Computed values

Ag7Cu [R-3m], -3% biaxial strain in the (0001) plane; r2SCAN; atomic volume: 16.1 Å³ per atom
NbCu7 [Fm-3m], +0.8% biaxial strain in the (001) plane; SevenNet-0 (machine-learned potential); atomic volume: 13.2 Å³ per atom
SnGe2C3Si2 [P1]; N12; atomic volume: 13.9 Å³ per atom
Sr2Zn2As3 [C2/m]; PET-OMAD-S (machine-learned potential); atomic volume: 23.3 Å³ per atom [measured: volume = 23.86 Å³/atom (173 K, diffraction)]
La2FeRhGe4 [Amm2]; MACE-MPA-0 (machine-learned potential); atomic volume: 20.5 Å³ per atom
BaCa2Sn [Cmcm], +1.6% biaxial strain in the (001) plane; r²SCAN+D3(BJ)-ATM+SOC; atomic volume: 39.4 Å³ per atom
HfTa3Nb3C7 [R3m], at 5 GPa; SevenNet-0 (machine-learned potential); atomic volume: 11.3 Å³ per atom
rock salt hafnium mononitride; PBEsol; atomic volume: 11.4 Å³ per atom [measured: volume = 11.53 Å³/atom (diffraction)]
PbGe4O9 (lead tetragermanate) [C2]; MACE-MPA-0 (machine-learned potential); atomic volume: 13.2 Å³ per atom [measured: volume = 12.59 Å³/atom (diffraction)]
TaNb2W3Al2 [C2]; optB88-vdW; atomic volume: 16.6 Å³ per atom
Ce3Co2Zn2 [C2/m], at 3 GPa; PET-OMat-S (machine-learned potential); atomic volume: 19.8 Å³ per atom
NbCu2 [P6/mmm]; TPSS; atomic volume: 13.5 Å³ per atom
C4H21NO6 [P2_1/m]; r²SCAN+D3(BJ) (remark: doubtful: two programs disagree under rVV10); atomic volume: 7.6 Å³ per atom [measured: volume = 8.33 Å³/atom (150 K, diffraction)]
Cu2ZnSnS4 [C2]; PBEsol; atomic volume: 19.4 Å³ per atom [measured: Cu2ZnSnS4 (I-4): volume = 20.02 Å³/atom (293 K, diffraction)]
La6Bi3PTe2 [C2/m]; PBEsol; atomic volume: 32.9 Å³ per atom
Ti6MoAl5 [Cmmm]; PBEsol; atomic volume: 15.7 Å³ per atom